* Ca<sub>2</sub>Ru<sub>2</sub>Zn [C2/m, monoclinic]: r2SCAN atomic volume 20.6 Å^3/atom
* IF5 [Cmc21]: rVV10 atomic volume 16.0 Å^3/atom; vs expt.: IF5 (C2/c): volume = 15.91 Å³/atom (diffraction)
* Cl<sub>6</sub>Cs<sub>2</sub>Zr [P-3m1, trigonal], +0.5% uniaxial strain parallel to [1-100]: PET-OMAD-S (machine-learned potential) atomic volume 30.2 Å^3/atom; vs expt.: unstrained Cl6Cs2Zr (Fm-3m): volume = 31.31 Å³/atom (diffraction)
* AlGa<sub>2</sub>N<sub>3</sub>Zr<sub>6</sub> [C2/m, monoclinic]: SevenNet-0 (machine-learned potential) atomic volume 16.6 Å^3/atom